DFT results

Q: What does LDA give for hexagonal Mn3Pb in P6_3/mmc, No. 194?
A: The average DOS within approximately ±0.2 eV of the Fermi level is 1.211 states/eV per atom, the spin polarization near the Fermi level is 15.38 % and the highest spin magnetic moment among all atomic sites is 1.795 μ_B.

Q: What does PET-OMat-S (machine-learned potential) give for tetragonal Al2BP3 in I-4m2, No. 119 (+4.5% shear strain between [001] and [110])?
A: The average lattice thermal conductivity at 300 K is 39.60 W m-1 K-1, the lattice contribution to the thermal conductivity normal to the c axis at 300 K is 43.48 W m-1 K-1 and the directionally averaged lattice thermal conductivity at 300 K without isotope scattering is 39.89 W m-1 K-1.

Q: What does r2SCAN give for cubic F2Pb in Fm-3m, No. 225?
A: The average volume per atom is 17.3 Å³/atom.
Experiment gives it a volume of 17.46 Å³/atom (diffraction).

Task: estimate the DD-RSH-CAM+SOC result for rhombohedral LiO6Sc2Ta in R3, No. 146.
Answer: calculated energy band gap 7.51 eV

Q: What does rVV10 give for orthorhombic GeS in Pnma, No. 62 (-0.8% uniaxial strain along [001]) (remark: without LO-TO splitting)?
A: The highest phonon wavenumber at q = 0 (without LO–TO splitting) is 307 cm^-1.

Q: What does PBEsol give for kesterite-type Cu2GeTe4Zn (+1% biaxial strain in the (110) plane, other dimensions held) (remark: without LO-TO splitting)?
A: The highest phonon wavenumber at q = 0 (without LO–TO splitting) is 206 cm^-1.

Q: What does HSE06 give for K2MnCl4Br2 in I4/mmm (+1.2% biaxial strain in the (001) plane)?
A: The calculated energy band gap is 1.33 eV.

Q: What does r2SCAN give for orthorhombic La2Si3 in Imm2, No. 44?
A: The E_f is -0.71 eV atom⁻¹.

Q: What does r2SCAN give for monoclinic C4HfNbTa2 in P2/m, No. 10?
A: The average volume per atom is 11.4 Å³/atom.

Q: What does HSE06 give for tetragonal F6NbV in I4/mmm, No. 139 (+1% uniaxial strain along [110])?
A: The average volume per atom is 16.7 Å³/atom.

Q: What does HSE06 give for monoclinic Br4Cl2CsLiSn in C2, No. 5 (-3% biaxial strain in the (001) plane, other dimensions held)?
A: The calculated direct band gap is 3.496 eV, the energy relative to the unstrained structure is 6.305 meV/atom and the half-trace of the in-plane stress tensor (compression negative) is -0.996 GPa.

Task: estimate the r2SCAN result for orthorhombic AuKS2 in Pmmm, No. 47.
Answer: average volume per atom 26.2 Å³/atom